DFT results

ZrNbC2 (space group P4/mmm) was studied in DFT (PBEsol), where its elastic constant C13 equals 109.0 GPa, its elastic constant C33 equals 632.0 GPa, its elastic constant C44 equals 177.3 GPa, its Poisson's ratio (Hill average) equals 0.207, its longitudinal speed of sound in a polycrystal equals 8.667 km/s and its transverse speed of sound in a polycrystal equals 5.270 km/s.
Within RPBE, Ca2SbF (space group P4/mmm) is found to have an elastic constant C13 of 17.02 GPa, an elastic constant C33 of 93.11 GPa, an elastic constant C44 of 24.75 GPa, a Poisson's ratio (Hill average) of 0.229, a longitudinal speed of sound in a polycrystal of 4.963 km/s and a transverse speed of sound in a polycrystal of 2.943 km/s.
Within r²SCAN+D3(BJ), Al4TeSeS2 (space group P3m1) is found to have an elastic constant C13 of 9.08 GPa, an elastic constant C33 of 31.92 GPa, an elastic constant C44 of 8.51 GPa and a Poisson's ratio (Hill average) of 0.243.
Within DFT (PBEsol), GeSb2O6 (space group P-31m) is found to have an elastic constant C13 of 64.07 GPa, an elastic constant C33 of 112.9 GPa, an elastic constant C44 of 39.75 GPa, a Poisson's ratio (Hill average) of 0.307, a longitudinal speed of sound in a polycrystal of 5.541 km/s and a transverse speed of sound in a polycrystal of 2.924 km/s.
Within PBE+D3(BJ), Cd2Cl3Br (space group P3m1) is found to have an elastic constant C13 of 9.63 GPa, an elastic constant C33 of 19.68 GPa and an elastic constant C44 of 5.33 GPa.
Within DFT (PBEsol), Th2N2Se (space group I4/mmm) is found to have an elastic constant C13 of 39.55 GPa, an elastic constant C33 of 124.9 GPa, an elastic constant C44 of 4.50 GPa and a Poisson's ratio (Hill average) of 0.354.
Within DFT (PBEsol), LuSi2NbO8 (space group I-4m2) is found to have an elastic constant C13 of 139.9 GPa, an elastic constant C33 of 482.0 GPa, an elastic constant C44 of 99.62 GPa, a Poisson's ratio (Hill average) of 0.297, a longitudinal speed of sound in a polycrystal of 7.822 km/s and a transverse speed of sound in a polycrystal of 4.206 km/s.
In4Se3S (space group P3m1) was studied in PBE+D3(BJ), where its elastic constant C13 equals 12.56 GPa, its elastic constant C33 equals 37.09 GPa and its elastic constant C44 equals 8.80 GPa.
Within DFT (PBEsol), YSi2TaO8 (space group I-4m2) is found to have an elastic constant C13 of 137.7 GPa, an elastic constant C33 of 486.2 GPa, an elastic constant C44 of 93.97 GPa, a Poisson's ratio (Hill average) of 0.302, a longitudinal speed of sound in a polycrystal of 7.785 km/s and a transverse speed of sound in a polycrystal of 4.149 km/s.
HgZnS2 (space group P3m1) was studied in DFT (PBE), where its elastic constant C13 equals 38.50 GPa, its elastic constant C33 equals 115.0 GPa and its elastic constant C44 equals 19.25 GPa.
Within DFT (PBE), the tantalum silicide TaSi2 (space group I4/mmm) is found to have an elastic constant C13 of 102.0 GPa, an elastic constant C33 of 408.8 GPa, an elastic constant C44 of 182.9 GPa, a Poisson's ratio (Hill average) of 0.190, a longitudinal speed of sound in a polycrystal of 6.446 km/s and a transverse speed of sound in a polycrystal of 3.987 km/s. In the lab, TaSi2 (P6222) shows a Poisson's ratio of 0.19 (295 K, resonant ultrasound).
Within PBE+D3(BJ), TiS2 (space group P-3m1) is found to have an elastic constant C13 of 12.14 GPa, an elastic constant C33 of 60.57 GPa, an elastic constant C44 of 21.42 GPa and a Poisson's ratio (Hill average) of 0.193.
Within DFT (PBE), GaInB2N4 (space group P-42m) is found to have an elastic constant C13 of 151.0 GPa, an elastic constant C33 of 429.9 GPa and an elastic constant C44 of 143.2 GPa.
Tl2BrI (space group P4/mmm) was studied in DFT (PBEsol), where its elastic constant C13 equals 5.16 GPa, its elastic constant C33 equals 47.33 GPa and its elastic constant C44 equals 2.76 GPa.
Within DFT (PBEsol), Pb2ZrTiO6 (space group P4/mmm) is found to have an elastic constant C13 of 106.0 GPa, an elastic constant C33 of 317.1 GPa and an elastic constant C44 of 78.06 GPa.
Within DFT (PBE), TiNbB2 (space group P4/mmm) (on the lattice of TiNbC2) is found to have an elastic constant C13 of 118.2 GPa, an elastic constant C33 of 676.7 GPa, an elastic constant C44 of 104.9 GPa, a Drude plasma energy (mean over directions) of 6.509 eV, a Drude plasma energy (in the basal plane) of 6.439 eV and a Drude plasma energy (along c) of 6.649 eV.
hexagonal close-packed Os was studied in optB86b-vdW, where its elastic constant C13 equals 234.9 GPa, its elastic constant C33 equals 848.9 GPa, its elastic constant C44 equals 258.2 GPa, its Poisson's ratio (Hill average) equals 0.239, its longitudinal speed of sound in a polycrystal equals 5.894 km/s and its transverse speed of sound in a polycrystal equals 3.451 km/s. As measured, it has a C13 of 217.8 GPa (single crystal, 300 K), a C33 of 819.9 GPa (single crystal, 300 K), a C44 of 259.2 GPa (single crystal, 300 K), a Poisson's ratio of 0.25 (hcp, 298 K, annealed), a longitudinal speed of sound of 5750 m/s, or 5.75 km/s (polycrystal, 293 K) and a transverse speed of sound of 3340 m/s (hcp).
the lead tin titanium oxide Pb2SnTiO6 (space group P4mm) was studied in DFT (PBE), where its elastic constant C13 equals 53.26 GPa, its elastic constant C33 equals 52.46 GPa, its elastic constant C44 equals 17.27 GPa, its Poisson's ratio (Hill average) equals 0.316, its longitudinal speed of sound in a polycrystal equals 3.800 km/s and its transverse speed of sound in a polycrystal equals 1.972 km/s.
Within PBE+D3(BJ), S (space group P3_121) is found to have an elastic constant C13 of 11.32 GPa, an elastic constant C33 of 122.3 GPa, an elastic constant C44 of 11.93 GPa and a Poisson's ratio (Hill average) of 0.258. In the lab, S (amorphous, glassy) shows a Poisson's ratio of 0.379 (273 K).
ZrSi5N8 (space group R-3m) was studied in GFN1-xTB (tight binding), where its elastic constant C13 equals 139.2 GPa, its elastic constant C33 equals 440.9 GPa, its elastic constant C44 equals 139.1 GPa, its Poisson's ratio (Hill average) equals 0.232, its longitudinal speed of sound in a polycrystal equals 9.944 km/s and its transverse speed of sound in a polycrystal equals 5.876 km/s.
Within DFT (PBEsol), HfGe4SiN8 (space group R3m) is found to have an elastic constant C13 of 127.8 GPa, an elastic constant C33 of 435.6 GPa, an elastic constant C44 of 105.2 GPa, a Poisson's ratio (Hill average) of 0.281, a longitudinal speed of sound in a polycrystal of 7.479 km/s and a transverse speed of sound in a polycrystal of 4.125 km/s.
Within rev-vdW-DF2, SnGeSTe (space group R3m) is found to have an elastic constant C13 of 25.03 GPa, an elastic constant C33 of 42.20 GPa, an elastic constant C44 of 32.01 GPa, a Poisson's ratio (Hill average) of 0.235, a longitudinal speed of sound in a polycrystal of 3.579 km/s and a transverse speed of sound in a polycrystal of 2.105 km/s.
the yttrium indium nitride YInN2 (space group R-3m) was studied in DFT (PBE), where its elastic constant C13 equals 80.09 GPa, its elastic constant C33 equals 282.6 GPa and its elastic constant C44 equals 61.44 GPa.
Within DFT (PBE), Al3P2As (space group P3m1) is found to have an elastic constant C13 of 37.30 GPa, an elastic constant C33 of 159.5 GPa and an elastic constant C44 of 35.40 GPa.